We ran r2SCAN+rVV10 on Cu<sub>3</sub>LiNi<sub>2</sub> in Pmma (remark: the magnetic order is undecided) and found that its net magnetic moment is 0.0 μB per atom.

We ran DFT-PBEsol on NiAs-type titanium arsenide in P6<sub>3</sub>/mmc and found that its bulk modulus is 128 GPa.

When Au<sub>5</sub>Cu<sub>2</sub>Pd<sub>5</sub> in C2/m is calculated with DFT-r2SCAN, the volume is 15 Å³ per atom.

We ran r2SCAN+U on Ca<sub>3</sub>Co<sub>16</sub>HgO<sub>32</sub> in P1 and found that its shear modulus is 52 GPa and its Young's modulus is 133 GPa.

When N<sub>6</sub>UY<sub>5</sub> in C2/m is calculated with DFT-r2SCAN, the volume is 15 Å³ per atom.

We ran r2SCANh on AgAs<sub>8</sub>O<sub>32</sub>Sr<sub>3</sub>Zr<sub>4</sub> in P1 (remark: the magnetic order is undecided) and found that its largest atomic moment is 0.52 μB and its magnetisation is 0.02 T.

When Zr2TaC2 in C2/c is calculated with DFT-r2SCAN, the density is 8.71 g/cm³, the energy above competing phases is 48 meV/atom, the cohesive energy is 7.73 eV/atom and the states at Fermi level is 0.32 per eV per atom.

We ran r2SCAN+U+rVV10 on ZnMnTeO6 in P312 and found that its bulk modulus is 158 GPa.

When scandium chromite in Pnma is calculated with the spin-polarised Bethe-Salpeter equation (on G0W0's levels from HSE06), the energy of the lowest d-d exciton by the Bethe-Salpeter equation is 2.13 eV.

When MgAl2GeN4 in I-42m is calculated with DFT-HSE06, the theoretical least direct gap is 4.73 eV.

We ran DFT-r2SCAN on RuO2 in P42/mnm and found that its volume is 10 Å³ per atom. Measurements on RuO2 (P42/mnm) find a volume of 10.45 Å³/atom (diffraction).

We ran DFT-r2SCAN on spinel AlO<sub>4</sub>V<sub>2</sub> in Fd-3m and found that its bulk modulus is 216 GPa.

We ran DFT-r2SCAN on Ruddlesden-Popper barium orthostannate (remark: no self-trapped carrier was found) and found that its electron self-trapping energy is 0.00 eV.

When AsCu<sub>3</sub>S<sub>3</sub>Se in Cm is calculated with DFT-HSE06, the complexity factor of the holes in HSE06 is 1.7, the hole mass in HSE06, in the lightest direction is 0.50 mₑ, the hole mass in HSE06, in the heaviest direction is 1.55 mₑ, the least vertical distance from the holes' band to the next, near its edge, in HSE06 is 0.03 eV, the assured complexity factor of the holes in HSE06 is 1.7 and the assured density-of-states mass of the holes in HSE06 is 1.02 mₑ.

When Cu2ZnO4 in I41/amd is calculated with r2SCAN+U+rVV10, the volume is 11 Å³ per atom.

When a (3 0 1) slab of Au<sub>3</sub>CaSn<sub>2</sub> in Pnma is calculated with DFT-r2SCAN, the work function is 4.2 eV.

We ran r2SCAN+rVV10 on a (0 1 0) slab of Mg<sub>2</sub>N<sub>3</sub>P in Cmc2<sub>1</sub> and found that its surface energy is 1.8 J/m².

When WIrB4 in P-6m2 is calculated with DFT-r2SCAN, the density is 12.38 g/cm³, the energy above competing phases is 59 meV/atom, the cohesive energy is 6.86 eV/atom and the states at Fermi level is 0.31 per eV per atom.

We ran DFT-r2SCAN on perovskite calcium ferrate(IV) in Pnma and found that its shear modulus is 87 GPa and its Young's modulus is 221 GPa.

When ordered MgSe<sub>0.5</sub>S<sub>0.5</sub> in R-3m is calculated with DD-r2SCANH with spin-orbit coupling, the excess of the least direct gap over the band gap by DD-r2SCANH is 0.92 eV.

We ran DD-r2SCANH with spin-orbit coupling on Bi<sub>2</sub>Nb<sub>2</sub>O<sub>12</sub>PbSrTi in I4mm and found that its theoretical band gap is 2.7 eV.

We ran DFT-HSE06 on Ho<sub>3</sub>O<sub>6</sub>Sc in R-3 (remark: 4f levels left out) and found that its theoretical least direct gap is 6.09 eV and its theoretical band gap with spin-orbit coupling is 6.07 eV.

When the Co<sub>i</sub> defect in Cu<sub>4</sub>S<sub>16</sub>Sn<sub>7</sub> in R3m is calculated with the study of a defect (r2SCAN, against HSE06's band edges), the interstitial's formation energy in mid-gap, from its element is -0.08 eV.

We ran DFT-r2SCAN on a (1 1 1) slab of B<sub>4</sub>Ta<sub>3</sub>Zr in Pmm2 and found that its surface energy is 3.1 J/m².